Computed values

* monoclinic Sn2 Te5 Th1 Tl2 (space group #12): HSE06 theoretical smallest direct gap 0.98 eV
* cubic Ba2 In1 O6 Sb1 (space group #225): HSE06 theoretical smallest direct gap 2.62 eV
* trigonal As2 Mg1 Zn2 (space group #164): HSE06 theoretical smallest direct gap 1.60 eV
* CsCu2Cl3 (space group Cmcm): HSE06 theoretical smallest direct gap 3.69 eV; vs experimental value: CsCu2Cl3 (Cmcm): optical gap = 4.33 eV (film, 90 K, optical absorption)